{"compound": "ZnGaN2", "space_group": "P-4m2, No. 115", "method": "BEEF-vdW", "volume per atom [Å³/atom]": 12}
{"compound": "ZrMoSe3Te", "space_group": "P3m1, No. 156", "system": "at 2 GPa", "method": "DFT (LDA)", "volume per atom [Å³/atom]": 21}
{"compound": "VRhZn", "space_group": "P4/nmm, No. 129", "system": "-3% biaxial strain in the (001) plane", "method": "optB88-vdW", "volume per atom [Å³/atom]": 14}
{"compound": "NaTlCdSe2", "space_group": "C2/m, No. 12", "method": "DFT-PBEsol", "volume per atom [Å³/atom]": 28}
{"compound": "ordered Ta1.5Nb2.5Al0.5Ga0.5Ge", "space_group": "P1, No. 1", "method": "vdW-DF2", "volume per atom [Å³/atom]": 18}
{"compound": "Ni2GeO4", "space_group": "Fd-3m", "method": "HSE12s", "volume per atom [Å³/atom]": 10}
{"compound": "TiNiSb", "space_group": "P4/nmm", "measured": "TiNiSb (F-43m): volume = 16.92 Å³/atom (diffraction)", "method": "DFT (LDA)", "volume per atom [Å³/atom]": 16}
{"compound": "3R-niobium diselenide", "system": "-1% biaxial strain in the (0001) plane", "measured": "unstrained NbSe2 (R3m): volume = 21.62 Å³/atom (diffraction)", "method": "BEEF-vdW", "volume per atom [Å³/atom]": 23}
{"compound": "ordered Rb0.5K0.5Se0.5S0.5", "space_group": "P3m1, No. 156", "method": "SCAN", "volume per atom [Å³/atom]": 34}
{"compound": "silver arsenide", "space_group": "Pm-3m, No. 221", "method": "DFT-r2SCAN", "volume per atom [Å³/atom]": 30}
{"compound": "TaAgGe2", "space_group": "P4/nmm, No. 129", "method": "WC", "volume per atom [Å³/atom]": 17}
{"compound": "Tl2WO4", "space_group": "I-42m", "method": "DFT-HSE06", "volume per atom [Å³/atom]": 28}
{"compound": "InCu", "space_group": "P63/mmc", "system": "at 5 GPa", "method": "DFT-HSE06", "volume per atom [Å³/atom]": 18}
{"compound": "NbCo2Ni", "space_group": "P4/mmm, No. 123", "method": "MACE-MPA-0 (machine-learned potential)", "volume per atom [Å³/atom]": 12}
{"compound": "GaAuBi2", "space_group": "R3m, No. 160", "system": "at 3 GPa", "method": "PET-MAD-S 1.6 (machine-learned potential)", "volume per atom [Å³/atom]": 30}
{"compound": "ordered In0.2Al0.8Sb0.8P0.2", "space_group": "Cm, No. 8", "method": "SevenNet-l3i5 (machine-learned potential)", "volume per atom [Å³/atom]": 29}